Computed values

compound	symmetry	theory	remark	energy of formation [eV per atom]	experiment
Bi2ScFeO6	Cm	RPBE	doubtful: it includes the strain energy of another functional's geometry	-1.62	-
hafnium titanate (HfTiO4)	I-4m2, tetragonal	GGA-PBEsol	-	-3.38	HfTiO4 (orthorhombic alpha-PbO2 type, disordered, Pbcn): formation enthalpy = -2034 kJ/mol (powder, 298 K, oxide-melt solution calorimetry with tabulated oxide enthalpies)
HgPdSi2	Cmcm, orthorhombic	optB88-vdW	-	0.12	-
In2AuSb3	Imm2, orthorhombic	GGA-PBEsol	-	0.05	-
AuNiSn2	P3m1, trigonal	GGA-PBE	-	-0.22	-
MoNiSi	F-43m, cubic	DFT-LDA	-	-0.01	-
La4NiCd	F-43m	GGA-PBE	-	-0.26	-
WNb2Mo3Co7	R3m	SevenNet-l3i5 (machine-learned potential)	-	-0.13	-